Simulation summary

[r²SCAN+SOC] AlCu in No. 221: average volume per atom = 12.9 Å^3/atom [observed: AlCu (C2/m): volume 14.03 Å³/atom (diffraction)]
[PET-OMat-S (machine-learned potential)] lanthanum diantimonide in No. 64, biaxially strained by +1.2% in the (001) plane: average volume per atom = 31.3 Å^3/atom